Within DFT (LDA), an isolated sheet of antimony trisulfide (space group C2/m) (1L) is found to have an electron affinity of 4.96 eV. Within RPBE, the (100) ordered Sn<sub>0.25</sub>Si<sub>0.75</sub> surface (space group Pmma) (H-capped slab of thickness 5.9 Å) is found to have an electron affinity of 3.41 eV. An isolated sheet of 1T-hafnium disulfide (5L) was studied in DFT-PBEsol, where its electron affinity equals 5.33 eV. the (010) Ba<sub>3</sub>P<sub>4</sub> surface (space group Fdd2) (18.3 Å thick film) was studied in DFT-r2SCAN, where its electron affinity equals 2.25 eV. The (110) surface of HfSiO4 (space group I41/amd) (7.0 Å film) was studied in PBE0@PBE, where its electron affinity equals 2.77 eV. An isolated sheet of alpha-germanium selenide (2L) was studied in DFT (LDA), where its electron affinity equals 3.85 eV. When GeSe (Pnma) is measured, the electron affinity is 4.27 eV (ionisation energy less the band gap). the (010) As<sub>4</sub>Ca<sub>4</sub>GaLi surface (space group Cm) (4.2 Å thick film) was studied in PBE+D3(BJ), where its electron affinity equals 3.44 eV. the (001) Ba<sub>2</sub>O<sub>3</sub>Zn surface (space group C2/c) (6.2 Å thick film) was studied in DFT-PBEsol, where its electron affinity equals 1.88 eV. the (010) BiInS<sub>3</sub> surface (space group P2<sub>1</sub>/m) (3.9 Å thick film) was studied in optB88-vdW, where its electron affinity equals 3.86 eV. Within DFT-PBE, the (10-10) ordered PbS<sub>0.75</sub>Se<sub>0.25</sub> surface (space group R-3m) (3.7 Å thick film) is found to have an electron affinity of 3.56 eV. the (10-10) Ca<sub>2</sub>F<sub>6</sub>Pb surface (space group P-3m1) (10.3 Å thick film) was studied in PBEsol+D3(BJ), where its electron affinity equals 1.83 eV. the (11-20) ordered Mg<sub>0.5</sub>Zn<sub>0.5</sub>Te surface (space group P3m1) (8.8 Å thick film) was studied in PBE+D3, where its electron affinity equals 3.12 eV. the (11-20) CIn<sub>2</sub>O surface (space group R3m) (7.4 Å thick film) was studied in DFT-r2SCAN, where its electron affinity equals 4.78 eV. the (11-20) AlAs<sub>2</sub>In<sub>2</sub>P surface (space group P3m1) (4.2 Å thick film) was studied in DFT-PBE, where its electron affinity equals 3.59 eV. Within DFT (LDA), the (100) surface of Ge3Si (space group P-4m2) (5.9 Å film, hydrogen-capped) is found to have an electron affinity of 3.23 eV. An isolated sheet of ordered BiSbSe<sub>0.5</sub>S<sub>0.5</sub>Te<sub>2</sub> (space group Cm) (3L) was studied in PBE0@PBE (remark: doubtful), where its electron affinity equals 5.19 eV. Within PBE+D3, the (110) zinc-blende tin carbide surface (space group F-43m) (H-capped slab of thickness 7.1 Å) is found to have an electron affinity of 2.39 eV. Within DFT (LDA), the (100) ordered AlSe<sub>0.5</sub>S<sub>0.5</sub> surface (space group Pmn2<sub>1</sub>) (5.6 Å thick film) is found to have an electron affinity of 4.66 eV. Within PBE+D3(BJ), a sheet of InGaSeTe (space group P3m1) (3 layers) (remark: doubtful) is found to have an electron affinity of 4.74 eV. Within r²SCAN+rVV10, an isolated sheet of GST124 (space group R3m) (1L) (remark: doubtful) is found to have an electron affinity of 4.75 eV. Within DFT-PBE, the (11-20) wurtzite magnesium telluride surface (space group P6<sub>3</sub>mc) (9.2 Å thick film) is found to have an electron affinity of 3.24 eV. A sheet of HfZr2Se6 was studied in DFT-PBEsol, where its electron affinity equals 5.15 eV. the (100) α-cristobalite silica surface (space group P4<sub>1</sub>2<sub>1</sub>2) (5.1 Å thick film) was studied in PBE+D3(BJ), where its electron affinity equals 2.95 eV. Experiment gives SiO2 (phase not stated) an electron affinity of 0.9 eV. Within DFT-PBEsol, the (110) silver indium telluride surface (space group I-42d) (6.8 Å thick film) is found to have an electron affinity of 4.42 eV. Within DFT (LDA), the (10-10) aluminum nitride surface (10.8 Å thick film) is found to have an electron affinity of 3.14 eV. As measured, AlN (wurtzite, P63mc) has an electron affinity of 1.9 eV (298 K). Within DFT-r2SCAN, an isolated sheet of boron nitride is found to have an electron affinity of 0.80 eV. Within DFT-PBEsol, the (0001) β-silicon nitride surface (4.4 Å thick film) is found to have an electron affinity of 4.69 eV. As measured, Si3N4 (amorphous) has an electron affinity of 2.1 eV. The (010) surface of Cd2SnO4 (space group Pbam) (15.2 Å film) was studied in PBE+D3, where its electron affinity equals 5.36 eV. the (10-10) gallium nitride surface (5.6 Å thick film) was studied in PBE+D4, where its electron affinity equals 3.91 eV. Measurements on the (10-10) surface of GaN (P63mc) find an electron affinity of 4.06 eV ((10-10) face, scanning tunnelling spectroscopy in vacuum). the (11-20) ordered InP<sub>0.5</sub>Sb<sub>0.5</sub> surface (space group P3m1) (4.4 Å thick film) was studied in DFT-PBEsol, where its electron affinity equals 3.69 eV. Within HSE06@PBE, the (010) GeSi<sub>5</sub> surface (space group Imm2) (H-capped slab of thickness 11.6 Å) is found to have an electron affinity of 3.36 eV. Within DFT-PBE, the (11-20) ordered In<sub>0.5</sub>Al<sub>0.5</sub>As<sub>0.5</sub>Sb<sub>0.5</sub> surface (space group P3m1) (4.3 Å thick film) is found to have an electron affinity of 3.49 eV.